DFT results

rev-vdW-DF2 predicts that TlCdCsCl6 (P312, #149) (biaxial ε_∥ = +0.75%, (0001) plane) has a strain energy per atom of 0.399 meV per atom and an average in-plane stress (tensile positive) of 0.190 GPa. HISS gives La2CuPS5 (Ima2) a volume of 20.9 Å³/atom. SOGGA predicts that BaSF (C2/m, #12) (remark: without LO-TO splitting) has a highest optical phonon frequency at Γ of 506 cm^-1. r²SCAN gives Sn2NbSr3O9 (P-3m1, #164) (using the Ba3NbSn2O9 cell parameters) (remark: without LO-TO splitting) a highest optical phonon frequency at Γ of 592 cm^-1. In experiments on ZnBaO2 (P3121), the volume is 16.84 Å³/atom (diffraction). rigid-ion Morse (force field) predicts that ZnBaO2 (Cmcm, #63) has a volume of 15.5 Å³/atom. r²SCAN predicts that HgRbP (P4/nmm, #129) has a volume of 28.3 Å³/atom. LDA predicts that Sc2GeTe (P63/mmc, #194) (uniaxially strained by +3.6% along [11-20], zero transverse strain) has a DOS within ~0.2 eV of E_F of 0.216 states/eV per atom. Experiment gives MgO (rock salt, Fm-3m) a band gap of 7.7 eV. r²SCAN gives MgO (P3m1, #156) a calculated minimum direct band gap of 4.282 eV. GGA-PBEsol gives BaSr2Mg (P4mm) an elastic modulus C13 of 12.34 GPa, an elastic modulus C33 of 17.08 GPa, an elastic modulus C44 of 13.81 GPa, a direction-averaged Drude plasma frequency of 2.434 eV, a ħω_p,ab of 2.525 eV and a ħω_p,c of 2.243 eV. HSE predicts that RuTa2 (P-3m1, #164) (remark: without LO-TO splitting) has a highest optical phonon frequency at Γ of 212 cm^-1. GGA-PBEsol predicts that MoTaCN (R3m, #160) (remark: without LO-TO splitting) has a highest optical phonon frequency at Γ of 728 cm^-1. LAK gives Pb2Cr (I4/mmm, #139) (remark: not the ground state) a magnetic moment of 1.29 μB/atom.